trigonal Cu2FeAlO4 (space group #164); rigid-ion Morse (force field); volume: 10.4 Å^3/atom
NbCrP (space group P-62m); r2SCAN; volume: 13.3 Å^3/atom
rhombohedral Ca2ZnWO6 (space group #146); r2SCAN; volume: 11.9 Å^3/atom
MoV2C (space group Cmcm); PBEsol; volume: 11.1 Å^3/atom
monoclinic RuAsSe (space group #4), +2% (001) biaxial strain; PBEsol; volume: 17.9 Å^3/atom
NaGaAsH (space group P63mc); SevenNet-l3i5 (machine-learned potential); volume: 19.2 Å^3/atom
tetragonal CeNi2P2 (space group #139); r2SCAN; volume: 14.4 Å^3/atom
Be2Si2NAs3 (space group C2); PBEsol; volume: 15.5 Å^3/atom
trigonal Ta2TiSiC4 (space group #156), ordered P3m1 structure with 30% unlike-atom pairs; MACE-MPA-0 (machine-learned potential); volume: 13.0 Å^3/atom
rhombohedral Rb2CaSe2O8 (space group #166), -0.75% (0001) biaxial strain; HSE06; volume: 15.8 Å^3/atom
Sc2NbAs3 (space group I4/mmm); PET-OMat-S (machine-learned potential); volume: 19.7 Å^3/atom
trigonal Ni2Ag2In5Bi (space group #156); PBEsol; volume: 20.6 Å^3/atom
elpasolite Cs2NaTbCl6; r2SCAN; volume: 31.2 Å^3/atom
monoclinic Rb2Si2Se5 (space group #15), -3.6% (001) biaxial strain; PBEsol; volume: 30.8 Å^3/atom
Zr3Bi2P (space group Cmcm); r2SCAN; volume: 22.7 Å^3/atom
SnS (space group P21/m); r2SCAN+rVV10; volume: 24.3 Å^3/atom; vs experiment: SnS (Pnma): volume = 24.19 Å³/atom (diffraction)
La3Al2In4 (space group C2/m); r2SCAN; volume: 27.0 Å^3/atom
tetragonal LaCuGa3 (space group #107); r2SCAN; volume: 19.1 Å^3/atom; vs experiment: volume = 19.17 Å³/atom (293 K, diffraction)
tetragonal K2ScH5 (space group #123); HSE06; volume: 19.7 Å^3/atom
tetragonal VNi2Al (space group #123); vdW-DF-cx; volume: 11.7 Å^3/atom
orthorhombic SbNO (space group #24), uniaxial [001] strain of -3%; PBEsol; volume: 19.7 Å^3/atom
SiBr4 (space group I-43m), at 1 GPa; r2SCAN+D3(BJ); volume: 34.4 Å^3/atom; vs experiment: SiBr4 (P21/c) at ambient pressure: volume = 33.91 Å³/atom (147 K, diffraction)
rhombohedral Pd4ZnO8 (space group #166); CHGNet 0.3.0 (machine-learned potential); volume: 12.6 Å^3/atom
monoclinic C5H11NO2 (space group #14), at p = 2 GPa; MACE-MPA-0+D3(BJ) (machine-learned potential); volume: 8.3 Å^3/atom; vs experiment: C5H11NO2 (P21/c) at ambient pressure: volume = 8.79 Å³/atom (100 K, diffraction)